Within r2SCAN+U, NiGeO3 in C2/c is found to have a bulk modulus B of 148 GPa.

Within r2SCAN, Re2CaO8 in P213 is found to have a bulk modulus B of 30 GPa.

Ti3B2N2 in R-3m was studied in r2SCAN, where its bulk modulus B equals 278 GPa.

Within r2SCAN+rVV10, TaAuO4 in C2/c is found to have a bulk modulus B of 81 GPa.

Within r2SCAN+rVV10, rock salt GaTe in Fm-3m is found to have a bulk modulus B of 57 GPa. Experiment gives GaTe (C2/m) a bulk modulus of 36.1 GPa (high-pressure diffraction).

Within r2SCAN, Lu2Ge2O7 in C2/m is found to have a bulk modulus B of 142 GPa.

Bi2FeScO6 in Pc was studied in r2SCAN+U, where its bulk modulus B equals 94 GPa.

W5B4C in P-4m2 was studied in r2SCAN, where its bulk modulus B equals 363 GPa.

Tb2O(SeO3)2 in P42/ncm was studied in r2SCAN, where its bulk modulus B equals 115 GPa.

IrTa in Pmma was studied in r2SCAN, where its bulk modulus B equals 292 GPa.

Os2IrTe6 in Pnma was studied in r2SCAN, where its bulk modulus B equals 117 GPa.

Within r2SCAN+rVV10, olivine-type SnMg2Se4 is found to have a bulk modulus B of 48 GPa.

Within r2SCAN, Ni2AsSe in P-6m2 is found to have a bulk modulus B of 134 GPa.

Within r2SCAN, Au3Si4P4H in R3m is found to have a bulk modulus B of 66 GPa.

Within r2SCAN+rVV10, InGa3S4 in Pnma is found to have a bulk modulus B of 31 GPa.

Ra8Hg4Sn3Bi in Pmm2 was studied in r2SCAN, where its bulk modulus B equals 24 GPa.